DFT results

Compound  Symmetry  Case  Method  Remark  Result  expt.
monoclinic ordered YSc0.5Ga0.5N2  C2, no. 5  -  r2SCAN meta-GGA  -  formation energy -1.48 eV per atom  -
hexagonal FeZr2N  P6_3/mmc, no. 194  -  GGA-PBEsol  -  formation energy -0.86 eV per atom  -
monoclinic MgCu2SiSSe3  Cm, no. 8  -  LC-ωPBE  doubtful: the result may have an error that comes from the set-up or the analysis  onset of strong absorption (10 per μm) 7.247 eV  -
triclinic Rh2FeS4  P-1, no. 2  -  GGA-PBEsol  -  longest distance from S to its first shell of neighbours 2.484 Å  -
MnAu2Ag6  P-1  -  MACE-MPA-0 (machine-learned potential)  -  formation energy -0.01 eV per atom  -
orthorhombic SnCaBaO4  Cmc2_1, no. 36  -  HSE06 hybrid DFT  -  volume 15.1 Å³ per atom  -
orthorhombic Al3CuPtIr  Cmmm, no. 65  -  r2SCAN meta-GGA  -  density of states within about 0.4 eV of the Fermi level 0.282 states/eV per atom  -
WCl6  R-3  at 4.5 GPa  r2SCAN+D3(BJ)  -  volume 21.3 Å³ per atom  WCl6 (R-3) at ambient pressure: volume 25.50 Å³/atom (diffraction)
cubic NiFr2F6  Fm-3m, no. 225  +1.5% biaxial strain in the (001) plane  r2SCAN meta-GGA  doubtful  electron effective mass 5.77 electron masses  -
cubic MoZnBa2O6  Fm-3m, no. 225  -  HSEsol  -  calculated smallest direct gap 3.798 eV  -
tetragonal Co9B2Ge4  I-42m, no. 121  -  SevenNet-0 (machine-learned potential)  -  volume 10.8 Å³ per atom  -
orthorhombic Ni5PtFeMn  Amm2, no. 38  +1% uniaxial strain along [100]  GGA-PBEsol  -  longest distance from Pt to its first shell of neighbours 2.589 Å; mean transverse strain -0.348 %  -
rhombohedral Ti5Se6  R-3m, no. 166  -  rev-vdW-DF2  -  formation energy -0.99 eV per atom  -
orthorhombic YBa4SbS8  Cmmm, no. 65  -  PBE0  -  calculated smallest direct gap 1.978 eV  -
Au5Sn  P2/m  -  GGA-PBEsol  -  calculated band gap 0.00 eV  Au5Sn (R32): band gap 0 eV (a metal, no gap)
monoclinic C6H22N2O6P2  P2_1/c, no. 14  -  r2SCAN+rVV10  doubtful: it includes the strain energy of another functional's geometry  formation energy -0.71 eV per atom  -
triclinic ordered MgAs0.5P3.5  P1, no. 1  -1% uniaxial strain along [001]  GGA-PBEsol  -  energy relative to the unstrained cell 0.669 meV/atom; uniaxial stress, positive in tension -1.056 GPa  -
tetragonal Al2PdPtLa  P4/nmm, no. 129  -  MS-PBEl  -  formation energy -1.07 eV per atom  -
orthorhombic Cu2CdCo6Si3  Cmmm, no. 65  -  PET-OMat-S (machine-learned potential)  -  shear modulus (Hill average) 83.73 GPa; Young's modulus (Hill average) 216.0 GPa; Poisson's ratio (Hill average) 0.290; longitudinal speed of sound in a polycrystal 5.913 km/s; transverse speed of sound in a polycrystal 3.217 km/s; elastic Debye temperature 472.2 K  -
trigonal RuAgKCl6  P312, no. 149  -  r2SCAN+rVV10  -  magnetic moment 0.22 μB per atom  -
6H-Ta2Ba4O9  P6_3/m, no. 176  +1.2% uniaxial strain along [1-100]  HSE06 hybrid DFT  -  mean transverse strain -0.406 %  -
orthorhombic CuFeNiCo  Pmm2, no. 25  -  EAM (force field)  -  volume 11.4 Å³ per atom  -
orthorhombic Sn2MgPbSe4  Cmmm, no. 65  -  r2SCAN meta-GGA  -  bulk modulus 56 GPa  -
hexagonal Co3NbB2  P6/mmm, no. 191  -  RPA@PBEsol  doubtful: it includes the strain energy of another functional's geometry  formation energy -0.32 eV per atom  -
rhombohedral ordered Cd0.5Zn0.5S0.25Te0.75  R3m, no. 160  on the lattice of Mg2Zn2STe3  GGA-PBEsol  -  shear modulus (Hill average) 16.95 GPa; Young's modulus (Hill average) 45.84 GPa; elastic constant C11 73.70 GPa; elastic constant C12 38.36 GPa; elastic constant C13 37.40 GPa; elastic constant C33 95.02 GPa  -
triclinic ordered Ta0.5Nb0.5S2  P1, no. 1  -  rev-vdW-DF2  -  volume 19.3 Å³ per atom  -
orthorhombic V2CdO4  Cmcm, no. 63  -  GGA-PBEsol  not the ground state  density of states within about 0.4 eV of the Fermi level 0.487 states/eV per atom; shear modulus (Hill average) 87.00 GPa; Young's modulus (Hill average) 230.7 GPa; Poisson's ratio (Hill average) 0.326; longitudinal speed of sound in a polycrystal 7.118 km/s; transverse speed of sound in a polycrystal 3.618 km/s  -
CdGa4Bi4Se  R3m  at 6 GPa  HSE06 hybrid DFT  -  calculated band gap 0.00 eV  -
TiFeGe  P63/mmc  -  r2SCAN meta-GGA  -  density of states within about 0.2 eV of the Fermi level 0.768 states/eV per atom  -
tetragonal Ni3Pt4Ir  I4/mmm, no. 139  -  r2SCAN meta-GGA  -  transverse speed of sound in a polycrystal 2.488 km/s; elastic Debye temperature 347.7 K  -
MgZn2O3  P-3m1  +1.6% biaxial strain in the (0001) plane, other dimensions held  DD-r2SCANH  -  calculated smallest direct gap 4.005 eV  MgZn2O3 (alloy, P63mc): band gap 3.99 eV (film, optical transmission)
Rb2CaCl2I2  I4/mmm  -  HSE06 hybrid DFT  -  calculated band gap 5.23 eV  -